crystal  symmetry  method  volume [Å³ per atom]  lab value
orthorhombic VO  Pmmn  r²SCAN+U  10  VO (Fm-3m): volume 8.74 Å³/atom (diffraction)
rhombohedral AgLaO₂  R3̄m  r2SCAN  19  -
Gd2Zr2O7  Fd-3m  r2SCAN  13  -
tetragonal PdNi₄  I4/mmm  r2SCAN  12  -
monoclinic Na₃BP₂  P2₁/c  HSE06+D3  22  volume 23.12 Å³/atom (diffraction)
monoclinic Ga₂Ge₂O₇  P2₁/c  r2SCAN  12  -
tetragonal ZnPt₆Fe  P4/mmm  r2SCAN  15  -
orthorhombic NiSm₂BaO₅  Immm  r²SCAN+U  14  volume 14.36 Å³/atom (diffraction)
anti-K2NiF4-type Sr₄P₂O  -  r2SCAN  26  -
orthorhombic CrV₅  Cmmm  r2SCAN  13  -
BaAl2H8  R-3m  r2SCAN  13  -
monoclinic MnNaSi₂O₆  C2/c  r²SCAN+U  11  volume 10.60 Å³/atom (diffraction)
orthorhombic AlFe₂Sm  Pmma  r2SCAN  18  -
Ti4CN3  C2/m  r2SCAN  10  -
tetragonal Be₃Co₄Ta  P4/mmm  r2SCAN  10  -
tetragonal CoTi₁₀As₅  I422  r2SCAN  15  -
tetragonal IrMn₃La₂Si₄  P4̄m2  r2SCAN  18  -
tetragonal BeMgO₂  I4̄2d  r2SCAN  9  -
tetragonal InCuSiTe₄  I4̄  r²SCAN+rVV10  31  -
monoclinic NbTi₄Te₈  Cm  r²SCAN+rVV10  26  -
rhombohedral Be₁₅Ni₂Ta₂  R3̄m  r2SCAN  9  -
KMo3Te3  P63/m  r2SCAN  27  -
Ra8Sb4O17  Cm  r2SCAN  18  -
rhombohedral GdLaO₂  R3̄m  r²SCAN+rVV10  16  -